DFT results

Calculations on Nb3VS10 (Pm) with PET-MAD-S 1.6+D3(BJ) (machine-learned potential) yield a volume of 26.7 Å³ per atom.
With rSCAN, we obtain for hcp elemental cadmium (pressure: 3 GPa) (remark: doubtful: the k-mesh, or the interpolation on it, may be too coarse) a volume of 20.5 Å³ per atom. As measured, Cd (P63/mmc) at ambient pressure has a volume of 21.59 Å³/atom (diffraction).
With non-SCC DFTB (tight binding), we obtain for SiC (P3m1) a volume of 10.5 Å³ per atom. Experiment gives SiC (R3m) a volume of 10.34 Å³/atom (diffraction).
Calculations on PdNiInSb (P4mm) with r²SCAN yield a volume of 18.1 Å³ per atom.